Simulation summary

According to EAM (force field), Co<sub>5</sub>Al (Cmmm) has a frequency of the lowest Γ-point optical mode (negative values denote imaginary frequencies) of 161.2 cm^-1.
According to r2SCAN, CsK<sub>2</sub>Br<sub>3</sub> (I4/mmm) has a formation energy from the elements of -2.1 eV atom⁻¹.
At the EV93 level, AlB2-type MnB<sub>2</sub> (ε = +1.5% along [1-100], all other strain components zero) shows a mean density of states in a window of roughly ±0.4 eV centred on E<sub>F</sub> of 0.211 states/eV per atom and a highest spin magnetic moment among all atomic sites of 2.689 μB. Measurements on unstrained MnB2 (P6/mmm) find an ordered moment of 2.6 μB (powder, for Mn, neutron diffraction).
According to r2SCAN, LaNi4Ga (Cmmm) has an intrinsic resistivity at 300 K of 19 μΩ cm.
At the PBEsol level, AlB2P2As (Imm2) (at 2.5 GPa) shows a mean atomic volume of 15 Å^3/atom.
At the MS2 level, AlBNAs (R3m) shows a formation energy from the elements of -0.7 eV atom⁻¹.
According to PBEsol, Ba<sub>4</sub>Zr<sub>3</sub>PbO<sub>12</sub> (Im-3m) (uniaxial strain ∥ [111]: -0.8%) has a mean atomic volume of 15 Å^3/atom.
At the r2SCAN+rVV10 level, Y2Fe2BC (Imma) shows a mean density of states in a window of roughly ±0.4 eV centred on E<sub>F</sub> of 0.893 states/eV per atom and a ΔH<sub>mix</sub> relative to YFeB (P4/nmm) and YFeC (P4/nmm) of 34.16 meV/atom.
At the HSE06 level, YScSn2 (Amm2) shows a frequency of the lowest Γ-point optical mode (negative values denote imaginary frequencies) of 72.09 cm^-1.
According to AM05, Sr3WO6 (C2/m) has a directionally averaged hole effective mass (harmonic mean) of 2.574 m_e.
According to PBEsol+SOC, Fe<sub>2</sub>Bi<sub>2</sub>O<sub>7</sub> (C2/m) has a highest spin magnetic moment among all atomic sites of 2.364 μB and a maximum on-site orbital magnetic moment (absolute value) of 0.007 μB.
At the RPA@r2SCAN level, NbW<sub>2</sub>B<sub>6</sub> (R-3m) (remark: doubtful: the cell and its end members may not have kept one structure) shows a ΔH<sub>mix</sub> relative to NbB<sub>2</sub> (P6/mmm) and WB<sub>2</sub> (P6/mmm) of -15.08 meV/atom.
At the r2SCAN+SOC level, Ba2IrZnN (P4/mmm) (-2% uniaxial strain along [110]) shows a mean density of states in a window of roughly ±0.2 eV centred on E<sub>F</sub> of 0.429 states/eV per atom, a total energy per atom referenced to zero strain of 1.348 meV/atom and a uniaxial stress (+ tensile, − compressive) of -0.831 GPa.
At the r2SCAN level, ordered Ga<sub>0.25</sub>Al<sub>0.75</sub>As<sub>0.5</sub>P<sub>0.25</sub>Sb<sub>0.25</sub> (Pm) (-0.5% (001) biaxial strain) shows a frequency of the lowest Γ-point optical mode (negative values denote imaginary frequencies) of 58.50 cm^-1.
According to r2SCAN, BaVZnF<sub>6</sub> (P312) has a highest spin magnetic moment among all atomic sites of 2.430 μB.
According to r2SCAN, BaIr (R-3m) (under an applied pressure of 2 GPa) (remark: doubtful: the run may have ended in a false, metastable or unconverged electronic or spin state) has a total magnetic moment per atom of 0.4 μB/atom.